Calculated properties

At the AM05 level, rock-salt PbSe (space group Fm-3m) shows a calculated maximum gap around the Fermi energy of 0.408 eV and a calculated E_LUMO − E_HOMO of 0.408 eV. In experiments on PbSe (Fm-3m), the band gap is 0.28 eV (300 K). At the HSE03 level, a neutral V_P center in a sheet of MnPS3 (manganese thiophosphate) (calculated in a cell of 30 atoms) (remark: not the ground state; doubtful: the moment doesn't fit the electron count, so bands are partly filled on this k-mesh) shows a calculated maximum gap around the Fermi energy of 0.534 eV, a calculated E_LUMO − E_HOMO of 0.505 eV, a M_tot per cell of 24.77 μ_B and a highest spin magnetic moment among all atomic sites of 4.164 μ_B. At the PBE+D3 level, a neutral Ge_Si center (site 1 of 2) in Ge1 N8 Si5 (space group I-4, #82) (calculated in a cell of 28 atoms) shows a calculated maximum gap around the Fermi energy of 3.673 eV and a calculated E_LUMO − E_HOMO of 3.673 eV. According to HSE06@PBE, Ge1 O8 Si3 (space group P2/m, #10) has a calculated maximum gap around the Fermi energy of 5.500 eV and a calculated E_LUMO − E_HOMO of 5.500 eV. At the PBEsol level, a neutral V_Se center (next to 3 Hg and 1 Mg) in Hg1 Mg1 Se2 (space group P3m1, #156) (calculated in a cell of 36 atoms) shows a calculated maximum gap around the Fermi energy of 1.196 eV and a calculated E_LUMO − E_HOMO of 1.196 eV. At the HSE06@PBE level, a neutral Hf_Zr center (site 1 of 2) in Hf1 O8 Zr3 (space group Amm2, #38) (calculated in a cell of 24 atoms) shows a calculated maximum gap around the Fermi energy of 6.211 eV and a calculated E_LUMO − E_HOMO of 6.211 eV. According to HSE06@PBE, a neutral S vacancy in Zn2STe (space group R3m) (28-atom cell) has a calculated maximum gap around the Fermi energy of 1.600 eV and a calculated E_LUMO − E_HOMO of 1.600 eV. Experiment gives undoped ZnS0.5Te0.5 (alloy) a band gap of 2.36 eV. At the PBEsol level, Sr2NiMoO6 (space group I4/m) shows a calculated maximum gap around the Fermi energy of 0.405 eV and a calculated E_LUMO − E_HOMO of 0.405 eV. In experiments on Sr2NiMoO6 (I4/m), the band gap is 2.1 eV (nanostructure, optical absorption). According to HSEsol, 4H-germanium (space group P6_3/mmc, #194) has a calculated maximum gap around the Fermi energy of 0.589 eV and a calculated E_LUMO − E_HOMO of 0.589 eV. According to PBEsol, a neutral Sn-on-Si antisite (site 3 of 3) in SnSiC2 (space group P3m1) (36-atom cell) has a calculated maximum gap around the Fermi energy of 1.002 eV and a calculated E_LUMO − E_HOMO of 1.002 eV. At the HSE06 level, a neutral Mg-on-Zn antisite in MgZnO2 (space group P3m1) (36-atom cell) shows a calculated maximum gap around the Fermi energy of 3.688 eV and a calculated E_LUMO − E_HOMO of 3.688 eV. When Mg0.5Zn0.5O (alloy) is measured, the band gap is 4.5 eV (film, metastable solid solution). At the r²SCAN level, an As_Se center in Mo1 Se1 Te3 W1 (space group P3m1, #156) (substitution level 1/4) shows a calculated maximum gap around the Fermi energy of 0.293 eV and a calculated E_LUMO − E_HOMO of 0.000 eV. According to r²SCAN, a Ga_Ge center (site 5 of 5) in Ge5 N8 Si1 (space group Pm, #6) (substitution level 1/10) (remark: doubtful) has a calculated maximum gap around the Fermi energy of 3.125 eV. At the r2SCANh level, a neutral V_Zn center in ZnGeP2 (zinc germanium diphosphide) (space group P-4m2, #115) (calculated in a cell of 32 atoms) shows a calculated maximum gap around the Fermi energy of 0.587 eV, a calculated E_LUMO − E_HOMO of 0.000 eV, a M_tot per cell of 0.002 μ_B and a highest spin magnetic moment among all atomic sites of 0.000 μ_B. When undoped ZnGeP2 (I-42d) is measured, the band gap is 2.0 eV (single crystal, absorption edge and electroreflectance). According to revPBE, Hf3 O8 Zr1 (space group Pmm2, #25) has a calculated maximum gap around the Fermi energy of 4.421 eV and a calculated E_LUMO − E_HOMO of 4.421 eV. At the GFN1-xTB (tight binding) level, a neutral H_i center in rutile (titanium(IV) oxide) (calculated in a cell of 24 atoms) shows a calculated maximum gap around the Fermi energy of 1.794 eV and a calculated E_LUMO − E_HOMO of 0.000 eV. Experiment gives undoped TiO2 (rutile, P42/mnm) a band gap of 3.0 eV (bulk). According to GFN1-xTB (tight binding), an As_Ge center (site 2 of 2) in Ge1 Si5 (space group P3m1, #156) (substitution level 1/6) has a calculated maximum gap around the Fermi energy of 0.405 eV and a calculated E_LUMO − E_HOMO of 0.000 eV. At the LDA level, a N_C center (site 1 of 2) in 4H-carborundum (substitution level 1/16) shows a calculated maximum gap around the Fermi energy of 1.798 eV and a calculated E_LUMO − E_HOMO of 0.000 eV. In experiments on undoped SiC (4H polytype, P63mc), the band gap is 3.26 eV. According to HSE06@PBE, a neutral Re vacancy in ReNCl4 (space group I4) (24-atom cell) (remark: doubtful) has a calculated maximum gap around the Fermi energy of 1.075 eV. According to HSE06, a neutral V_C center in C2 Ge1 Si1 (space group P-4m2, #115) (calculated in a cell of 32 atoms) (remark: doubtful: the moment doesn't fit the electron count, so bands are partly filled on this k-mesh) has a calculated maximum gap around the Fermi energy of 1.326 eV, a calculated E_LUMO − E_HOMO of 0.000 eV, a M_tot per cell of 1.246 μ_B and a highest spin magnetic moment among all atomic sites of 0.114 μ_B. According to HSE06@PBE, a neutral V_O center (site 4 of 4) in Ge1 O4 Si1 (space group Pc, #7) (calculated in a cell of 24 atoms) has a calculated maximum gap around the Fermi energy of 6.139 eV and a calculated E_LUMO − E_HOMO of 6.139 eV. At the HSE06@PBE level, a neutral Al vacancy (site 2 of 3) in GaAl3N4 (space group Pmn21) (32-atom cell) shows a calculated maximum gap around the Fermi energy of 2.773 eV, a calculated E_LUMO − E_HOMO of 1.402 eV, a M_tot per cell of 1 μ_B and a highest spin magnetic moment among all atomic sites of 0.170 μ_B. As measured, Al0.75Ga0.25N (alloy, wurtzite, P63mc) has a band gap of 5.25 eV (film, 300 K, deep-UV photoluminescence). At the HSE06@PBE level, GaP (gallium monophosphide) shows a calculated maximum gap around the Fermi energy of 2.268 eV and a calculated E_LUMO − E_HOMO of 2.268 eV. Experiment gives GaP (F-43m) a band gap of 2.3 eV (p-type). According to HSE06, a neutral V_Cs center (8-fold site) in Cs3 Nb1 O8 (space group I-42m, #121) (calculated in a cell of 48 atoms) has a calculated maximum gap around the Fermi energy of 4.097 eV, a calculated E_LUMO − E_HOMO of 0.000 eV, a M_tot per cell of 1 μ_B and a highest spin magnetic moment among all atomic sites of 0.100 μ_B.